Calculated properties

| Compound | Space group | Case | Theory | Remark | Result | expt. |
|---|---|---|---|---|---|---|
| trigonal lithium monosilicide | P3m1 | - | r2SCAN+D3(BJ) | - | ΔEf -0.12 eV/atom | LiSi (I41/a): formation enthalpy = -37 kJ/mol (at 298 K, from hydrogen sorption equilibria) |
| tetragonal ordered Cd0.25Hg0.5Mg0.25Te | I-4 | - | HSE06 | without LO-TO splitting | top zone-centre optical mode 244 1/cm | - |
| rhombohedral ordered Al0.5In0.5S | R-3m | - | MACE-MPA-0 (machine-learned potential) | - | average volume per atom 21.2 Å³/atom | - |
| cubic tungsten(IV) oxide | Fm-3m | - | WC | - | average volume per atom 9.8 Å³/atom | WO2 (P21/c): volume = 11.09 Å³/atom (diffraction) |
| CdZn4O5 | R3m | +3% biaxial strain in the (0001) plane, other dimensions held | HSE06 | - | theoretical VBM–CBM gap 1.75 eV | - |
| Cs4Au3Ag | Pmm2 | - | HISS | - | average volume per atom 43.0 Å³/atom | - |
| ZrFeRhGa | F-43m | at 9 GPa | HSE06 | without LO-TO splitting | top zone-centre optical mode 269 1/cm | - |
| CuAl2Se4 | P-42m | - | PBEsol | - | mean density of states in a window of roughly ±0.2 eV centred on EF 0.554 states/eV per atom; Hill-averaged shear modulus GH 18.73 GPa; Young's modulus (Voigt–Reuss–Hill average) 49.51 GPa; single-crystal elastic constant C11 61.13 GPa; single-crystal elastic constant C12 45.30 GPa; single-crystal elastic constant C13 33.56 GPa | - |
| monoclinic Li3SbSeS3 | Cm | - | PBEsol | - | B0 30 GPa | - |
| CoIn2 | P4/mmm | - | BEEF-vdW | - | average volume per atom 20.2 Å³/atom | CoIn2 (Fddd): volume = 18.46 Å³/atom (diffraction) |
| monoclinic Au2Ge2BiSb | Pm | -0.5% [001] uniaxial strain | r2SCAN+SOC | - | mean density of states in a window of roughly ±0.2 eV centred on EF 0.430 states/eV per atom | - |
| monoclinic CrCuTe4 | P2/m | -3% (100) biaxial strain | HSE06 | - | mean density of states in a window of roughly ±0.2 eV centred on EF 0.212 states/eV per atom; spin polarization near EF 5.98 %; largest on-site spin moment 3.308 μB; strain-induced change in total energy 13.76 meV/atom; average in-plane stress (σxx + σyy)/2 (tensile > 0) -2.811 GPa | - |
| cubic ordered Al0.25In0.75Te | Pm-3m | - | PBEsol | - | ΔEf -0.25 eV/atom | - |
| orthorhombic Ti5Ir | Cmmm | - | SOGGA | - | mean density of states in a window of roughly ±0.2 eV centred on EF 1.342 states/eV per atom | - |
| cubic CuAu3In8 | Pm-3m | - | PET-OMAD-S (machine-learned potential) | - | B0 68 GPa | - |
| tetragonal ordered Cs0.5K0.5HI2 | I422 | - | PBEsol | - | lowest zone-center optical phonon frequency (negative if imaginary) 19.75 1/cm; orientationally averaged electronic relative permittivity εr,∞ 3.489; n∞ (orientational average) 1.868; birefringence Δn (ne − no) -0.276 | - |
| Cd2SSe | I-42d | - | optB88-vdW | - | theoretical Eg (direct) 0.693 eV | - |
| chalcopyrite CuBSe2 | I-42d | -1.5% [110] uniaxial strain | r2SCAN | - | theoretical Eg (direct) 1.772 eV | - |
| rhombohedral GaAl3BAs5 | R3m | constrained to the InAl3BAs5 lattice | PBEsol | doubtful: the gap is so narrow that the bands may be crossed or inverted | theoretical Eg (direct) 0.138 eV | - |
| FePd2Pt | P4/mmm | - | vdW-DF-cx | - | mean density of states in a window of roughly ±0.4 eV centred on EF 1.053 states/eV per atom; spin polarization near EF -45.24 %; largest on-site spin moment 3.229 μB | - |
| cubic Sm2Rh6BC | Fm-3m | - | PBEsol+SOC | - | magnetic moment per atom 0.98 μB/atom | - |
| tetragonal CsRbTe | P4/nmm | +3% (001) biaxial strain | r2SCAN | without LO-TO splitting | top zone-centre optical mode 77 1/cm | - |
| hexagonal silicon(IV) oxide | P6322 | +1.6% [0001] uniaxial strain | SCAN+rVV10 | - | strain-induced change in total energy 2.930 meV/atom; σ_uniaxial (tensile > 0) 3.887 GPa | - |
| kagome-staircase nickel orthovanadate | - | - | HSE06 | - | average volume per atom 10.7 Å³/atom | volume = 10.65 Å³/atom (diffraction) |